Simulation summary

[PBEsol+D3(BJ)] rhombohedral GaInSe2 [R3m], freestanding sheet, 4 layers (remark: doubtful): CBM depth below vacuum = 4.1 eV
[PBE+D3(BJ)+SOC] monoclinic GaIn2AlP3As [Cm] (remark: doubtful: it includes the strain energy of another functional's geometry): enthalpy of mixing ΔH_mix from the Cm end members In3GaP3As and Al3GaP3As = -1.355 meV atom⁻¹
[revPBE] tetragonal Au2NaCs [P4/mmm], (110) slab, 11.1 Å film (remark: doubtful: it includes the strain energy of another functional's geometry): surface formation energy = 0.1 J/m2
[DFT-r2SCAN] rhombohedral NbTa2N3 [R32], neutral vacancy on the N sublattice, 24-atom cell, from the pure elements: E_f = 5.1 eV
[DFT-PBE] tetragonal InScN2 [P4/mmm], N-site S (next to 2 In and 4 Sc), 1 in 16 (remark: doubtful: the moment doesn't fit the electron count, so bands are partly filled on this k-mesh): theoretical energy gap between occupied and unoccupied states = 0.000 eV
[DFT-PBEsol] monoclinic SnZnHgSe2S2 [C2]: average electron effective mass = 0.13 m0
[DFT-PBE] orthorhombic TiHfSi4 [Amm2], (010) slab, 5.4 Å film: DOS within ~0.2 eV of E_F = 0.786 states/eV per atom
[DFT-PBE] trigonal ZnCdTe2 [P3m1], (11-20) slab, 9.0 Å film: ionization potential (IP) = 5.4 eV
[DFT (LDA)] orthorhombic PtIrGe2 [Pmn21], (100) slab, 7.3 Å film: E_vac − E_F = 5.0 eV
[DFT-PBE] L12 Ni3Pd [Pm-3m], (111) slab, 4.2 Å film: magnetic moment = 0.6 μB/atom
[MACE-MPA-0 (machine-learned potential)] orthorhombic Al12MoWZr2 [Pmmm]: volume per atom = 16 Å³ per atom
[DFT-PBE] L12 InNi3: DOS within ~0.4 eV of E_F = 0.997 states/eV per atom, spin polarization ratio near the Fermi energy = -33.66 %, maximum local spin moment = 0.258 μ_B
[DFT-PBE] cubic sodium thallide [Pm-3m], (110) slab, 10.9 Å film: average nearest-neighbor distance = 3.356 angstrom, height difference between the highest and lowest nuclei in the film = 9.229 angstrom, separation of the closest pair of atoms = 3.339 angstrom
[DFT-PBEsol] rhombohedral PbSiGe2 [R3m]: volume per atom = 26 Å³ per atom
[PBE+D3(BJ)] rhombohedral AgP2BiSe6 [R-3]: volume per atom = 25 Å³ per atom; vs expt.: volume 25.30 Å³/atom (293 K, diffraction)
[DFT-PBE] S-phase Al2CuMg, (001) slab, 10.7 Å film: DOS within ~0.2 eV of E_F = 0.479 states/eV per atom
[PET-OMAD-S (machine-learned potential)] trigonal GeSiCSn [P3m1], (11-20) slab, 3.8 Å film: surface formation energy = 0.9 J/m2
[DFT-PBE] hafnium(IV) selenide, Se-site Br in a sheet, 7.14% Br (remark: doubtful): E_vac − E_F = 4.9 eV
[PET-MAD-S 1.6 (machine-learned potential)] gamma′-Co3Ta, (111) slab, 4.2 Å film: surface formation energy = 2.9 J/m2
[DFT (LDA)] orthorhombic MoW [Cmmm], (100) slab, 7.9 Å film: DOS within ~0.2 eV of E_F = 1.278 states/eV per atom
[WC] chalcopyrite copper aluminium ditelluride, (110) slab, 6.4 Å film (remark: doubtful: it includes the strain energy of another functional's geometry): surface formation energy = 0.4 J/m2
[revPBE] monoclinic NiCoGeSi [P21] (remark: doubtful: it includes the strain energy of another functional's geometry): heat of formation = -0.2 eV atom⁻¹
[DFT-PBE] vacancy-ordered double perovskite caesium hafnium chloride, Cl-site S, 1 in 24: substitution energy E_sub = 3.1 eV
[DFT-PBE] WMoGeSi3 [P4mm], (110) surface, 9.1 Å film: E_vac − E_F = 4.4 eV
[rev-vdW-DF2] gamma-HAlO2 [Cmc21], neutral vacancy on the H sublattice, 32-atom cell: average outward displacement of the defect's nearest neighbors = 0.081 angstrom, max. displacement of host atoms = 0.159 angstrom
[DFT-HSE06] zinc-blende mercury(II) selenide [F-43m], (110) slab, 6.7 Å film: ionization potential (IP) = 5.9 eV; vs expt.: HgSe (F-43m): ionisation energy 5.8 eV (photoelectric threshold)
[DFT-PBE] orthorhombic NiPdCoMn [Pmm2], (110) slab, 6.3 Å film (remark: doubtful: it includes the strain energy of another functional's geometry): surface formation energy = 1.9 J/m2
[DFT (LDA)] 3R-moly disulfide, freestanding sheet, 1 layer: CBM depth below vacuum = 4.5 eV; vs expt.: MoS2 (P63/mmc): electron affinity 4 eV
[PBE+rVV10L] trigonal GaIn2As2Sb [P3m1], In-site Sn (next to 4 As), 25% Sn: DOS within ~0.4 eV of E_F = 0.204 states/eV per atom
[r²SCAN+rVV10] orthorhombic NiPtGe2 [Pmc21], (010) slab, 6.1 Å film: theoretical band gap = 0.0 eV
[MACE-MPA-0+D3(BJ) (machine-learned potential)] Hf5ZrN6O3 [Cm]: heat of formation = -2.3 eV atom⁻¹
[DFT-PBE] germanium(II) selenide, Se-site As in a sheet, under -1% of biaxial strain in its plane, 1 in 16 (remark: doubtful): CBM depth below vacuum = 4.7 eV